First-principles data

GePb [P6₃mc, hexagonal]
functional: r2SCAN meta-GGA
elastic constant C33: 87.09 GPa
elastic constant C44: 19.82 GPa
Poisson's ratio (Hill average): 0.266
longitudinal speed of sound in a polycrystal: 3.185 km/s
transverse speed of sound in a polycrystal: 1.798 km/s
elastic Debye temperature: 187.8 K

Mo₃Te₈Ti [P6̄m2, hexagonal]
functional: rVV10
elastic constant C33: 44.95 GPa
elastic constant C44: 13.49 GPa

NbO₆SnSr₂ [P4/mmm, tetragonal]
functional: PW91
elastic constant C33: 240.5 GPa
elastic constant C44: 56.51 GPa
Poisson's ratio (Hill average): 0.234
longitudinal speed of sound in a polycrystal: 6.110 km/s
transverse speed of sound in a polycrystal: 3.601 km/s
elastic Debye temperature: 491.1 K

wurtzite InP [P63mc]
functional: DFT (PBE)
elastic constant C33: 119.4 GPa
elastic constant C44: 25.77 GPa
Poisson's ratio (Hill average): 0.278
Vickers hardness (empirical estimate): 4.671 GPa
longitudinal speed of sound in a polycrystal: 4.686 km/s
transverse speed of sound in a polycrystal: 2.599 km/s
measured: InP (F-43m): Poisson's ratio 0.292 (isotropic average of measured elastic constants), Knoop hardness 4.51 GPa, longitudinal speed of sound 4.99 km/s; InP (zincblende, F-43m): transverse speed of sound 3.1 km/s (300 K)

BaSr2MgGe2O8 [P-3m1]
functional: r2SCAN meta-GGA
elastic constant C33: 269.4 GPa
elastic constant C44: 51.92 GPa
Poisson's ratio (Hill average): 0.247
longitudinal speed of sound in a polycrystal: 5.921 km/s
transverse speed of sound in a polycrystal: 3.432 km/s
elastic Debye temperature: 471.6 K

O₂Ti [P3₁21, trigonal]
functional: DFT (PBEsol)
elastic constant C33: 54.95 GPa
elastic constant C44: 8.34 GPa
Poisson's ratio (Hill average): 0.333
longitudinal speed of sound in a polycrystal: 4.831 km/s
transverse speed of sound in a polycrystal: 2.419 km/s
elastic Debye temperature: 299.2 K
measured: O2Ti (phase not stated): Poisson's ratio 0.28 (polycrystal, 298 K), Debye temperature 760 K (limit as T approaches 0 K); O2Ti (rutile, P42/mnm): longitudinal speed of sound 9.2 km/s (single crystal, 298 K, Hill average from single-crystal constants, Brillouin scattering), transverse speed of sound 5.076 km/s (single crystal, 298 K, Hill average from single-crystal constants, Brillouin scattering)

wurtzite BP
functional: DFT-LDA
elastic constant C33: 482.2 GPa
elastic constant C44: 137.8 GPa
Poisson's ratio (Hill average): 0.138
Vickers hardness (empirical estimate): 25.54 GPa
longitudinal speed of sound in a polycrystal: 11.47 km/s
transverse speed of sound in a polycrystal: 7.435 km/s
measured: BP (F-43m): Poisson's ratio 0.19, Knoop hardness 3600 kgf/mm²

NbW3S7Se [P3m1]
functional: GFN1-xTB (tight binding)
elastic constant C33: 87.10 GPa
elastic constant C44: 6.27 GPa
Poisson's ratio (Hill average): 0.298

SSeTi [P3̄m1, trigonal]
functional: PBE+D3(BJ)
elastic constant C33: 60.43 GPa
elastic constant C44: 21.72 GPa
Poisson's ratio (Hill average): 0.201

AlC₄Nb₆Si [P6̄m2, hexagonal]
functional: DFT (PBEsol)
elastic constant C33: 358.1 GPa
elastic constant C44: 171.7 GPa

Al2TeSe [P63mc]
functional: rev-vdW-DF2
elastic constant C33: 33.00 GPa
elastic constant C44: 7.85 GPa
Poisson's ratio (Hill average): 0.252

AlBNP [P3m1, trigonal], at 5 GPa
functional: DFT (PBE)
elastic constant C33: 416.4 GPa
elastic constant C44: 80.53 GPa

InGaN2 [P3m1]
functional: DFT (PBEsol)
elastic constant C33: 308.0 GPa
elastic constant C44: 58.24 GPa
Poisson's ratio (Hill average): 0.302
Vickers hardness (empirical estimate): 10.64 GPa
longitudinal speed of sound in a polycrystal: 6.143 km/s
transverse speed of sound in a polycrystal: 3.270 km/s

W2MoReS8 [P-6m2]
functional: GFN1-xTB (tight binding)
remark: doubtful: it relaxed to a cell whose proportions differ from the given one's by over 8%
elastic constant C33: 81.82 GPa
elastic constant C44: 8.31 GPa

B₄CeCo₆Y [P6/mmm, hexagonal]
functional: DFT (PBEsol)
elastic constant C33: 330.0 GPa
elastic constant C44: 128.4 GPa

ordered Si₀.₅Ge₀.₅ [R3̄m, rhombohedral]
functional: DFT-LDA
elastic constant C33: 184.4 GPa
elastic constant C44: 55.55 GPa
Poisson's ratio (Hill average): 0.209
Vickers hardness (empirical estimate): 9.298 GPa
longitudinal speed of sound in a polycrystal: 6.428 km/s
transverse speed of sound in a polycrystal: 3.897 km/s

wurtzite AlAs [P63mc], on the lattice of GaAs
functional: DFT-LDA
elastic constant C33: 155.6 GPa
elastic constant C44: 32.00 GPa
Poisson's ratio (Hill average): 0.280
longitudinal speed of sound in a polycrystal: 5.851 km/s
transverse speed of sound in a polycrystal: 3.236 km/s
elastic Debye temperature: 381.2 K
measured: unstrained AlAs (F-43m): longitudinal speed of sound 5.7 km/s (approximate, derived from GaAs/AlAs superlattice line frequencies with elastic model, along growth axis, Raman folded acoustic phonons), Debye temperature 416 K (single crystal); unstrained AlAs (zincblende, F-43m): Poisson's ratio 0.3

ilmenite MgO₃Sn
functional: DFT-LDA
elastic constant C33: 243.1 GPa
elastic constant C44: 77.80 GPa
Poisson's ratio (Hill average): 0.282
longitudinal speed of sound in a polycrystal: 6.901 km/s
transverse speed of sound in a polycrystal: 3.805 km/s
elastic Debye temperature: 568.0 K

ordered Rb₀.₅Li₀.₅Ta₀.₅Nb₀.₅O₃ [R3, rhombohedral], on the lattice of KLiTaNbO6
functional: DFT (PBEsol)
elastic constant C33: 218.0 GPa
elastic constant C44: 7.90 GPa
Poisson's ratio (Hill average): 0.326

ordered MgS₀.₅Se₀.₅ [P4̄m2, tetragonal]
functional: DFT (PBEsol)
elastic constant C33: 63.87 GPa
elastic constant C44: 24.51 GPa
Poisson's ratio (Hill average): 0.359
longitudinal speed of sound in a polycrystal: 5.239 km/s
transverse speed of sound in a polycrystal: 2.457 km/s
elastic Debye temperature: 284.4 K

WMoTe4 [P-6m2]
functional: rev-vdW-DF2
elastic constant C33: 46.94 GPa
elastic constant C44: 20.89 GPa
Poisson's ratio (Hill average): 0.185

wurtzite MgO [P6₃mc, hexagonal]
functional: DFT (PBE)
elastic constant C33: 127.2 GPa
elastic constant C44: 57.98 GPa
Poisson's ratio (Hill average): 0.317
longitudinal speed of sound in a polycrystal: 7.971 km/s
transverse speed of sound in a polycrystal: 4.130 km/s
elastic Debye temperature: 598.2 K
measured: MgO (Fm-3m): Poisson's ratio 0.18 (298 K), Debye temperature 950 K (calorimetric, from low-temperature heat capacity); MgO (rock salt, Fm-3m): longitudinal speed of sound 9.709 km/s (293 K, Hill average of single-crystal constants, resonance), transverse speed of sound 6.051 km/s (298 K, Hill average of single-crystal elastic constants, ultrasonic pulse)

hcp Tl
functional: DFT (PBE)
elastic constant C33: 48.75 GPa
elastic constant C44: 8.03 GPa
Drude plasma energy (mean over directions): 7.211 eV
Drude plasma energy (in the basal plane): 6.687 eV
Drude plasma energy (along c): 8.159 eV
resistivity times mean free path, ρλ (mean over directions): 11.62 10⁻¹⁶ Ω m²
measured: C33 52.8 GPa (single crystal, 300 K, ultrasonic pulse-echo), C44 7.26 GPa (hexagonal, single crystal, 300 K, adiabatic)

hexagonal O₃W [P6/mmm, hexagonal]
functional: DFT (PBE)
elastic constant C33: 568.7 GPa
elastic constant C44: 61.28 GPa
Poisson's ratio (Hill average): 0.233
longitudinal speed of sound in a polycrystal: 7.218 km/s
transverse speed of sound in a polycrystal: 4.258 km/s
elastic Debye temperature: 568.5 K
measured: O3W (phase not stated): Debye temperature 380 K (1 to 55 K, calorimetric, heat capacity)